Simulation summary

| crystal | symmetry | system | functional | theoretical band-gap energy [eV] | measured |
|---|---|---|---|---|---|
| tetragonal ScRh2Pt | P4/mmm, no. 123 | - | BEEF-vdW | 0.0 | - |
| La2Zn2AsP | C2/m | - | HSE06 | 0.0 | - |
| orthorhombic YO2 | Immm, no. 71 | - | HSE06 | 5.2 | - |
| CdI2-type nickel(IV) oxide | - | uniaxially strained by +1.5% along [1-100] | DSH | 2.4 | - |
| rock-salt rubidium hydride | Fm-3m, no. 225 | - | DD-PBE0 | 5.3 | optical gap = 4.91 eV (at an unstated temperature, by optical transmission) |
| hexagonal V3Te4 | P6_3/m, no. 176 | - | HSE06 | 0.0 | - |
| monoclinic LaYPd2O5 | Pm, no. 6 | - | r²SCAN+D3(BJ)-ATM | 1.5 | - |
| trigonal Ga3AlAs2Sb2 | P3m1, no. 156 | - | rMGGAC | 0.6 | - |
| trigonal tin sesquiselenide (Sn2Se3) | P-3m1, no. 164 | - | HSE06 | 0.0 | - |
| K4Cu4SeS3 | Imm2 | - | HSE06 | 1.5 | - |
| NaCaScF6 | P3 | - | HSE06 | 8.8 | - |
| MgCd2Te3 | Cmc21 | - | HSE06 | 2.1 | - |
| trigonal Hf2ZrSe4Te2 | P3m1, no. 156 | under 3 GPa | HSE12 | 0.0 | - |
| Ag2TlPO4 | I-42m | - | r2SCAN | 2.1 | - |
| monoclinic CsRbCdZn2O4 | Cm, no. 8 | - | mTASK | 2.8 | - |
| tetragonal V2MoCu | P4/mmm, no. 123 | - | PBEsol | 0.0 | - |
| Ba2Ga2TaNbO10 | P-1 | - | DD-r²SCANH+SOC | 5.7 | - |
| trigonal Na2CdSe2 | P3m1, no. 156 | using the Na2CdS2 cell parameters | PBEsol | 0.8 | - |
| trigonal BaLuPd2Ga2 | P-3m1, no. 164 | - | HSE06 | 0.0 | - |
| MgGa2Se4 | Fd-3m | on the lattice of MgSc2Se4 | r²SCAN0 | 2.2 | unstrained MgGa2Se4 (defect chalcopyrite-like, tetragonal, I-4): band gap = 2.96 eV (powder, 300 K, UV-Vis-NIR diffuse reflectance) |
| trigonal GaAlAsSb | P3m1, no. 156 | (0001) biaxial strain, ε = -1.2% | HSE06 | 1.0 | - |
| trigonal RbMgSbCl6 | P312, no. 149 | - | HSE06 | 4.3 | - |
| monoclinic SrYScTe4 | P2/m, no. 10 | - | r²SCAN+rVV10+SOC | 0.7 | - |
| monoclinic NiC2N2SeS | Cm, no. 8 | - | GW (G0W0 from HSE06) | 3.9 | - |